Computed values

Compound, Symmetry, Case, Functional, Remark, net magnetization [Bohr magnetons per atom], experiment
L10 NiPd, -, (1+1) SL, PBE+SOC, -, 0.53, -
Co-Pd compound Co₃Pd, No. 44, -, GGA-PBEsol, -, 1.37, -
fcc Ni, -, -, GGA-PBEsol, -, 0.61, "saturation moment per atom = 0.61 μB (fcc, 298 K)"
iron bromide (FeBr₂), -, "2D sheet, bilayer, parallel stacking, Br over Br", DFT-LDA, -, 1.33, -
CoPtNi4Cu2, P3m1, 2 + 2 superlattice, GGA-PBEsol, "doubtful: differences from other cells or methods may come from unequal k-meshes, smearings or other settings", 0.54, -
titanium chromium cobalt antimonide (TiCrCo₂Sb₂), No. 160, -, DFT-LDA, -, 0.33, -
TiVO4, Pnc2, -, GGA-PBEsol, -, 0.17, -
C15 ZrFe₂, No. 227, -, GGA-PBEsol, -, 0.97, "saturation moment per atom = 1.07 μB (C15, 4.2 K)"
Mn2Fe2Pt2CoNi, Pm, 1 + 1 superlattice, DFT-LDA, -, 1.67, -
FeCo2Ni, P4/mmm, -, DFT-LDA, -, 1.62, -
Fe-Co-Pd-Ni compound FeCoPdNi, No. 160, -, GGA-PBE, -, 1.35, "Fe0.25Co0.25Ni0.25Pd0.25 (alloy, Fm-3m): saturation moment per atom = 1.478 μB (magnetization isotherm at 50 K)"
Co-Pt-Cu-Ni compound Co₂Pt₂CuNi, No. 25, (1+1) SL, DFT-LDA, -, 0.83, -
MoVS2TeSe, P3m1, 1 + 1 superlattice, PBE+D3(BJ), -, 0.11, -
Li₂VSeS, No. 35, (2+2) SL, SCAN, -, 0.50, -
CrPI, -, 2D sheet, HSE, -, 0.67, -
CrPCl, -, "sheet, two layers, turned 180°, P over Cr", r²SCAN+rVV10, -, 0.67, -